First-principles data

Calculations on CaZn2P2 [P-3m1] with vdW-DF3-opt2 yield a lattice constant a of 4.012 Å and a lattice constant c of 6.759 Å. When it is measured, a = 4.038, c = 6.836 Å (CaAl2Si2 type, X-ray diffraction).
With LAK, we obtain for Ag2In2GeSe6 [Cc] a formation energy of -0.53 eV/atom.
With r²SCANh, we obtain for Nb3Se5Cl7 [P2_1/m] a lattice constant a of 8.121 Å, a lattice constant b of 12.685 Å, a lattice constant c of 8.303 Å and a cell angle β of 108.42 degrees.
Calculations on δ-molybdenum mononitride [P6_3mc] with rVV10 yield a formation energy of -0.43 eV/atom. Experimentally, MoN (phase not stated) has a formation enthalpy of -70 kJ/mol, or -0.363 eV/atom.
With DFT (r2SCAN), we obtain for tolbachite (copper(II) chloride) [C2/m] a volume of 22.9 Å³/atom. Experiment gives CuCl2 (C2/m) a volume of 21.92 Å³/atom (diffraction).
Calculations on lithium trivanadate [P2_1/m] with MS2 yield a formation energy of -2.37 eV/atom.
With DFT (r2SCAN), we obtain for cesium thiocyanate [Pnma] a bulk modulus of 13 GPa. Experimentally, it has a bulk modulus of 13.2 GPa (adiabatic).
With r²SCAN+rVV10, we obtain for BaAl4Se7 (barium aluminum selenide) [Pc] a volume of 26.2 Å³/atom. In the lab, it shows a volume of 25.32 Å³/atom (93 K, diffraction).
With BLYP, we obtain for GdIn3 intermetallic [Pm-3m] a formation energy of -0.36 eV/atom.
With G0W0@r²SCAN, we obtain for SrCd2Sb2 (strontium cadmium antimonide) [P-3m1] (after r2SCAN+rVV10 structural relaxation) a calculated band gap of 0.68 eV.
With DFT-PBEsol, we obtain for AlB2-type vanadium diboride [P6/mmm] a lattice constant c of 2.988 Å. When VB2 (P6/mmm) is measured, a = 3, c = 3.1 Å (hexagonal).
With revTPSS, we obtain for cobalt triphosphide [Im-3] an isotropic shear modulus of 122 GPa, an isotropic Young's modulus of 292 GPa, an isotropic Poisson's ratio of 0.194, an elastic constant C11 of 337 GPa, an elastic constant C12 of 70.1 GPa and an elastic constant C13 of 70.1 GPa.
With SCAN, we obtain for Tl2TeBr6 [P4/mnc] a formation energy of -0.68 eV/atom.
Calculations on tetraindium tritelluride [Pnnm] with r²SCAN+D4 yield a lattice constant a of 12.884 Å, a lattice constant b of 15.871 Å and a lattice constant c of 4.452 Å. Experimentally, it has a = 12.749 Å (single crystal, single-crystal X-ray diffraction, on the paper's own axes).
With vdW-DF-cx, we obtain for W5B21 [P63/m] a volume of 8.5 Å³/atom.
With DFT-PBE, we obtain for Ba2BiInS5 (barium bismuth indium sulfide) [Cmc2_1] a lattice constant a of 4.201 Å, a lattice constant b of 18.615 Å and a lattice constant c of 12.952 Å. When it is measured, a = 4.253, b = 18.252, c = 12.685 Å (293 K, diffraction, on the paper's own axes).